CdI2-type hafnium(IV) selenide, +1.6% [11-20] uniaxial strain, lateral dimensions fixed by GW (G₀W₀@PBE) => theoretical band gap Eg 0.94 eV; vs experimental value: unstrained HfSe2 (CdI2 type, P-3m1): band gap = 1.13 eV (indirect, optical absorption)
GaBNAs [P-6m2], at 1 GPa by PBEsol+D3(BJ) (remark: doubtful: it relaxed to a cell whose proportions differ from the given one's by over 8%) => theoretical band gap Eg 0.21 eV
Sn2Ge2SSe3 [Pm], +0.8% biaxial strain in the (001) plane by rev-vdW-DF2 (remark: doubtful: the k-points may have missed a band edge, or a crossing of bands) => theoretical band gap Eg 0.55 eV
PbAl2SnO6 [Imm2] by DFT-PBE => theoretical band gap Eg 0.74 eV
ordered PbSnSe1.5Te1.5 [Cm] by vdW-DF-cx => theoretical band gap Eg 0.00 eV
elemental sulfur [P3_221], at 4.5 GPa by B3LYP => theoretical band gap Eg 2.34 eV; vs experimental value: S (Fddd) at ambient pressure: band gap = 2.65 eV (298 K)
Ga2AlBN4 [Pm] by GW (G₀W₀@PBE) => theoretical band gap Eg 3.86 eV
wurtzite aluminium nitride by GW (G₀W₀@PBE) => theoretical band gap Eg 5.79 eV; vs experimental value: band gap = 6.2 eV (adamantine, 300 K)
Cd5MgS2Se4 [P3m1] by PBE0@PBE => theoretical band gap Eg 2.41 eV
ordered Si0.5Ge0.5 [R-3m], +1% uniaxial deformation along [0001] by HSE06@PBE => theoretical band gap Eg 0.91 eV; vs experimental value: Si0.5Ge0.5 (alloy, amorphous): optical gap = 1.45 eV (film, hydrogenated a-Si,Ge:H, about 50 at.% Ge, glow discharge, Tauc plot)
Ba2NF [P-3m1], +3% isotropic strain within the (0001) plane by PW91 => theoretical band gap Eg 1.34 eV
sodium nitrite [Imm2] by HSE06@PBE => theoretical band gap Eg 4.40 eV; vs experimental value: optical gap = 3.22 eV (77 K, optical absorption onset)
ordered W0.5Mo0.5S1.75Se0.25 [Pm], -3% uniaxial deformation along [010] by HSE06@PBE => theoretical band gap Eg 1.31 eV
Ag4PdNiSn2 [P-4m2], +1.5% shear strain between [001] and [110] by DFT-PBEsol => theoretical band gap Eg 0.00 eV
ordered K0.5Li0.5O4Cl [R-3m], at 5 GPa by PBE0@PBE => theoretical band gap Eg 9.12 eV
Na2TaNbO6 [Amm2], +2.4% uniaxial strain along [010], other dimensions held by HSE06@PBE => theoretical band gap Eg 4.19 eV
Ru5Rh [P-6m2] by DFT (LDA) => theoretical band gap Eg 0.00 eV
TiVS2Se2 [P2/m] by DFT (LDA) => theoretical band gap Eg 0.00 eV
potassium tetrafluorogallate [I-4m2] by SCAN => theoretical band gap Eg 6.09 eV
chalcopyrite silver gallium ditelluride by PBE0 => theoretical band gap Eg 1.53 eV; vs experimental value: band gap = 1.32 eV (chalcopyrite, 298 K, direct)
titanium trialuminide [I4/mmm], in the CuAl3 lattice by SCAN => theoretical band gap Eg 0.00 eV; vs experimental value: unstrained TiAl3 (phase not stated): band gap = 0 eV (metallic, no gap)
Nb2Zr2N3 [I4/mmm] by AM05 => theoretical band gap Eg 0.00 eV
4H-germanium carbide, initial symmetry P63mc, configuration 1 by DFT-PBE => theoretical band gap Eg 2.19 eV
ordered AlP0.5As0.5 [R3m], +0.5% isotropic strain within the (0001) plane by DFT-PBEsol => theoretical band gap Eg 1.29 eV